Computed values

γ-caesium lead triiodide; rev-vdW-DF2; ΔEf -1.0 eV/atom; vs expt.: formation enthalpy = -538.9 kJ/mol (solution calorimetry in DMSO)
orthorhombic dibarium silicate in Pnma; HSE06; unit cell dimension b 5.807 Å; lattice parameter c 10.290 Å; vs expt.: a = 7.507, b = 5.811, c = 10.22 Å (powder XRD, on the paper's own axes)
delafossite PdCrO2; MS2; ΔEf -1.6 eV/atom
Ti2Ga in P63/mmc; AM05; mean atomic volume 16 A^3/atom; vs expt.: volume = 16.15 Å³/atom (diffraction)
demicheleite-(I) (bismuth thioiodide); LAK; ΔEf -0.4 eV/atom; vs expt.: formation enthalpy = -0.4018 eV/atom (powder, 298 K, decomposition pressure measurements)
ErBiW2O9 in Pnma; PBE0; ΔEf -2.3 eV/atom
blue vitriol (CuSO4·5H2O); revPBE+D3; spin moment per Cu atom 0.70 μ_B
B1 sodium bromide; revTPSS (remark: without LO-TO splitting); highest Γ-point phonon frequency 133 cm-1; vs expt.: NaBr (Fm-3m): highest zone-centre phonon = 135 cm⁻¹ (film, far-infrared transmission)
diamond cubic Si in Fd-3m; PBE; isotropic modulus of rigidity 62.3 GPa; polycrystalline elastic modulus E 151 GPa; isotropic Poisson ratio ν 0.216; stiffness matrix element C11 153 GPa; stiffness matrix element C12 56.8 GPa; stiffness matrix element C13 56.8 GPa; vs expt.: shear modulus = 67 GPa (diamond, 298 K, in the (111) plane), Young's modulus = 160 GPa (diamond), Poisson's ratio = 0.27 (298 K), C11 = 166 GPa (diamond, single crystal, pure), C12 = 63.9 GPa (cubic, single crystal, 298 K), C13 = 63.9 GPa (single crystal, literature standard; sample axes, axes 1 and 2 not cube axes)
CsSmGeSe4 in P212121; r2SCAN; mean atomic volume 32 A^3/atom; vs expt.: volume = 31.04 Å³/atom (298 K, diffraction)
wolframite nickel tungsten oxide; rev-vdW-DF2 (remark: in its own antiferromagnetic order); net magnetic moment μ 0.0 μB/atom
B2 TiRu in Pm-3m; r²SCAN+D3; mean atomic volume 14 A^3/atom; vs expt.: volume = 14.42 Å³/atom (diffraction)
phenacite-type lithium orthomolybdate; PBE+U; longitudinal sound speed 4.77 km/s; shear sound velocity 2.49 km/s; TD 341 K
Zr2InC MAX phase; BLYP; mean atomic volume 19 A^3/atom
chalcopyrite ZnGeP2 in I-42d; PBEsol; NAC-corrected ω_max at Γ 393 cm-1
K2O2 in Cmce; revPBE+D3; lattice constant a 6.814 Å; unit cell dimension b 7.006 Å; lattice parameter c 6.475 Å; vs expt.: a = 6.736, b = 7.001, c = 6.479 Å (diffraction, on the paper's own axes)
RuSe2 in Pa-3; optB88-vdW; mean atomic volume 18 A^3/atom; vs expt.: volume = 17.41 Å³/atom (diffraction)
Cu4O3 in I41/amd; PBE; ΔEf -0.5 eV/atom
Bi2I4O13 in P212121, at the r²SCAN equilibrium geometry; r²SCANh; calculated smallest direct gap 4.35 eV
Na2CdGe2S6 in Cc; r2SCAN; cohesion energy 3.43 eV/atom
η-TiNi3 in P63/mmc; rVV10; lattice constant a 5.128 Å; lattice parameter c 8.372 Å; vs expt.: a = 5.11, c = 8.32 Å (DO24)
D022 titanium trialuminide in I4/mmm; r²SCAN+D4; lattice constant a 3.813 Å; lattice parameter c 8.535 Å; vs expt.: a = 3.844, c = 8.596 Å (D0_22)
spinel trisilicon tetranitride; r²SCAN+D3; ΔEf -1.2 eV/atom; vs expt.: formation enthalpy = -776 kJ/mol (powder, oxide melt drop solution calorimetry)
rock-salt barium monosulfide in Fm-3m; r²SCAN+D3; B0 46 GPa; vs expt.: bulk modulus = 55.1 GPa (powder, isothermal, pressure derivative assumed 5.5, static compression)